Computed values

GGA-PBEsol predicts that AlB2-type lutetium diboride in P6/mmm has an average volume per atom of 10.9 Å3/atom. Experimentally, LuB2 (P6/mmm) has a volume of 11.26 Å³/atom (diffraction).